Calculated properties

DFT (r2SCAN) gives InCrO3 (space group R-3) a theoretical density of 6.38 g cm⁻³, a decomposition energy (negative if stable) of 49 meV atom⁻¹ and an E_coh per atom of 4.98 eV atom⁻¹.
DFT (r2SCAN) predicts that Th2Ta2O9 (space group C222_1, orthorhombic) has a formation energy of -3.59 eV atom⁻¹.
DFT (r2SCAN) gives a neutral vacant In site in chalcopyrite InGaAs2 a vacancy-induced Δμ_tot of 1.6 Bohr magnetons.
HSE06 with spin-orbit coupling where it matters, at 300 K gives Ag4SnGe3P4H12I12 (space group P1, triclinic) (carriers: holes) a valence-band DOS effective mass md* from HSE06 of 0.47 mₑ.
DFT (r2SCAN) gives a neutral vacant O site in Na3ScV2O8 (space group Pnnm, orthorhombic) (O-rich limit) a ΔEf of 4.86 eV.
r2SCAN+rVV10 gives Tl3SbTe3 (space group P2_13, cubic) a computed energy gap of 0.72 eV.
hybrid DFT (HSE06) predicts that SnO (space group Cmcm, orthorhombic) has a computed energy gap of 1.81 eV. Measurements on SnO (P4/nmm) find a band gap of 0.7 eV (indirect, approximate).
hybrid DFT (HSE06) gives Bi2GeMoO8 (space group P2_1/m, monoclinic) a computed energy gap of 4.26 eV.
DFT (r2SCAN) gives the (1 0 0) Ba3BN3 surface (space group P4/mmm, tetragonal) a specific surface energy of 0.50 J/m².
DFT (r2SCAN) predicts that the (0 0 1) Cs2Li2SeS surface (space group Pmma, orthorhombic) has a semilocal IP of 2.22 eV and an electron affinity (semilocal DFT) of -0.69 eV.
DFT (r2SCAN) predicts that AgMn4Se8 (space group F-43m) has a G-modulus of 16 GPa and a Young's modulus (Y) of 44 GPa.
DFT (r2SCAN) predicts that Ba6Mg2MnSnMo2O18 (space group Immm, orthorhombic) has a theoretical density of 6.38 g cm⁻³, a decomposition energy (negative if stable) of 36 meV atom⁻¹ and an E_coh per atom of 5.56 eV atom⁻¹.
r2SCAN+rVV10 gives Ba3In2Sn2Br2 (space group P6_3/mmc, hexagonal) a magnetization M of 0.00 μ_B/atom.
DFT (r2SCAN) gives InTiMo2O6 (space group Amm2) a G-modulus of 39 GPa and a Young's modulus (Y) of 98 GPa.
DFT (r2SCAN) predicts that Ba2Nb5O9 (space group P4/mmm, tetragonal) has an E_surf for the lowest-energy termination of the most easily formed face of 1.00 J/m².
r2SCAN+D4 predicts that the (0001) Li14Pt5B10C10 surface (space group R-3m, rhombohedral) has a WF of 6.23 eV.
r2SCAN+rVV10 gives the (2 0 1) Ca2SnS4 surface (space group Cmmm, orthorhombic) a specific surface energy of 0.47 J/m².
DFT (r2SCAN) gives PbZrO4 (space group P2/c, monoclinic) a bulk modulus K of 150 GPa.
r2SCAN+rVV10 gives the (0 0 1) Ac2OsN3 surface (space group Immm, orthorhombic) a WF of 1.80 eV.
r2SCAN+rVV10 predicts that GeSi4C5 (space group I-4) has a G-modulus of 194 GPa and a Young's modulus (Y) of 451 GPa.
DFT (r2SCAN) predicts that FeIrP6 (space group C2/m, monoclinic) has a formation energy of -0.51 eV atom⁻¹.
HSE06 (on a learned potential's structures, which DFT didn't relax again where its forces were small, with any size correction from that potential's own relaxations, and in HSE06's lattice) gives rutile (TiO2) (ion: O, by: vacancy, directions: 1) a V_O hopping barrier E_mig for the easiest percolating pathway at the HSE06 level of 1.12 eV.
DFT (r2SCAN) gives BaCeO2(O2) (space group P4_2/mmc, tetragonal) a bulk modulus K of 121 GPa.
a learned potential, on slabs that it relaxed and DFT didn't predicts that Hf4Ir7Ge6 (space group Im-3m, cubic) has an area-weighted surface energy of the Wulff shape (MLIP-relaxed slabs, no DFT relaxation) of 2.17 J/m², a surface area share of the dominant form in the equilibrium morphology (slabs relaxed by ML potential, not DFT) of 61 %, a flatness of the Wulff construction from slabs optimized with a machine-learned interatomic potential and not with DFT of 1, an elongation of the Wulff construction from slabs optimized with a machine learning interatomic potential but not with DFT of 1 and a Wulff particle sphericity Ψ (surface slabs relaxed by a machine-learning force field, not DFT) of 0.95.
DFT (r2SCAN) gives Sr4CuTa3O12 (space group P2_1/c, monoclinic) a G-modulus of 70 GPa and a Young's modulus (Y) of 183 GPa.
DFT (r2SCAN) predicts that the (110) surface of MgCd2BeS4 (space group I-4) has a specific surface energy of 0.55 J/m².
DFT (r2SCAN) gives the (11-21) surface of ScCo3Al6Si2 (space group P6/mmm) (remark: perhaps lowered by a distortion) a specific surface energy of 1.06 J/m².
hybrid DFT (HSE06) predicts that Li2CdSiS4 (space group C2) has a computed energy gap of 3.13 eV. In the lab, Li2CdSiS4 (Pmn21) shows a band gap of 3.76 eV.
DFT (r2SCAN) gives Sc3Al2N2 (space group I4/mmm, tetragonal) a G-modulus of 103 GPa and a Young's modulus (Y) of 243 GPa.
r2SCAN+rVV10 gives the (100) surface of TlIn3P4 (space group I-42m) a specific surface energy of 0.79 J/m².
r2SCAN+rVV10 predicts that CuZnBeAlTe4 (space group I-4) has a G-modulus of 30 GPa and a Young's modulus (Y) of 76 GPa.
DFT (r2SCAN) gives Nb2MnFeSi2 (space group P2_1/m, monoclinic) a maximum local magnetic moment of 2.50 Bohr magnetons, a saturation magnetization of 0.00 T, a Fermi-level spin polarization magnitude of 13 % and an energy of the lowest non-ferromagnetic order relative to the ferromagnetic state of -38 meV per magnetic atom.